Simulation summary

Compound, Symmetry, System, Functional, Remark, Result, measured
(11-20)-oriented PtCuAl₃ surface, P3m1, 4.2 Å thick, DFT (PBEsol), -, surface energy 1.42 J/m², -
MoSTe, P3m1, "neutral Mo-on-Te antisite (site 1 of 3), 36-atom cell, from the pure elements", r2SCAN+rVV10, -, formation energy 3.91 eV, -
wurtz-stannite Cu₂HgSiS₄, -, "Se_Hg, site fraction 1/4", r2SCAN meta-GGA, -, substitution energy 2.14 eV, -
(110)-oriented ordered Ba₀.₅Sr₁.₅Cu surface, C2/m, 12.5 Å thick, r2SCAN meta-GGA, -, work function 2.55 eV, -
Ca₂Pt₃Cu, R-3m, "Cu_Ca⁰, 24-site supercell", r2SCAN meta-GGA, -, mean outward shift of the defect site's first shell of neighbours -0.055 Å; largest shift of a host atom 0.263 Å, -
(010)-oriented LaN₂ surface, C2/c, 8.2 Å thick, HSE06 hybrid DFT, -, computed band gap 0.00 eV, -
CdHg₂S₂Se, Cmc2₁, -, r2SCAN+SOC, doubtful: it includes the strain energy of another functional's geometry, formation energy -0.43 eV per atom, -
Ca₂LaYAl₄Si₄, C2/m, -, BEEF-vdW, -, density of states within about 0.4 eV of the Fermi level 0.424 states/eV per atom, -
Mo₈Co₃Ir₅, Fmm2, -, r2SCAN meta-GGA, -, density of states within about 0.4 eV of the Fermi level 0.799 states/eV per atom; energy of mixing from MoIr and MoCo in the Pmma structure 12.52 meV/atom, -
(111)-oriented Sc₂Ir₆B surface, Fm-3m, 4.6 Å thick, DFT-LDA, -, work function 4.77 eV, -
AgSeO3, P-1, -, HSE06+D3(BJ), -, computed smallest direct gap 0.932 eV, -
PbCdSnSe3, C2, -, HSE06 hybrid DFT, -, onset of strong absorption (10 per μm) 1.715 eV; reflectance at 589 nm 44.58 %; refractive index at 589 nm 4.751; extinction coefficient at 589 nm 1.102; refractive index at 193 nm 1.287; extinction coefficient at 193 nm 1.689, -
ZnGaNO, Pmc2₁, -, DFT (PBEsol), -, formation energy -1.03 eV per atom, -
vanadium aluminium carbide MAX phase, P6₃/mmc, "Mg_V, site fraction 1/16", r2SCAN meta-GGA, -, substitution energy 2.01 eV, -
GeSi6C, R3m, "(11-20) surface, 7.4 Å film", MS-PBEl, -, work function 4.96 eV, -
stibnite diantimony trisulfide, -, -, HSE06+D3, -, lattice constant a 11.55 Å; lattice constant b 3.811 Å; lattice constant c 11.19 Å; density 4.581 g/cm³; mean distance to the nearest neighbour 2.485 Å; mean distance from Sb to its 3 nearest neighbours 2.553 Å, "a = 11.33, b = 3.83, c = 11.25 Å (diffraction, on the paper's own axes), density = 4.6276 g/cm³ (stibnite, 298 K, X-ray diffraction)"
Fe₃Ni₅, Cmmm, "Zn_Ni (site 2 of 3), site fraction 1/20", DFT (PBEsol), -, lattice constant a 6.993 Å; lattice constant b 7.063 Å; lattice constant c 3.490 Å; mean distance from the doped site to its 12 nearest neighbours 2.504 Å; change in volume per atom 0.635 %, -
Y₅BiSc₂O₁₂, P1, -, DFT (PBEsol), doubtful, hole mass (harmonic mean over directions) 4.442 m_e, -
(10-10)-oriented Zr₂NiZn₃ surface, P6₃/mmc, 8.8 Å thick, r2SCAN meta-GGA, -, net magnetic moment 0.30 μB per atom, -
Ca₂TiPt₃Si₄, P-4m2, "Vac_Si⁰ (site 2 of 3), 40-atom cell, μ_i = μ_i(pure element)", DFT-LDA, doubtful: it includes the strain energy of another functional's geometry, formation energy 1.88 eV, -
Ba₅Sr₄Ca₄, P-1, "La_Sr, site fraction 1/8", BEEF-vdW, -, substitution energy 0.51 eV, -
Hf8Ga2C3N3, P-3m1, "neutral N vacancy (site 2 of 2), 48-atom cell, from the pure elements", r2SCAN meta-GGA, -, formation energy 4.28 eV, -
Ca3TlN, Pm-3m, "neutral Ca-on-Tl antisite, 40-atom cell, from the pure elements", revTPSS, doubtful: it includes the strain energy of another functional's geometry, formation energy 1.53 eV, -
V₆PtGa, Pm-3, "Al_Ga, site fraction 1/4", r2SCAN+SOC, -, substitution energy 0.10 eV, -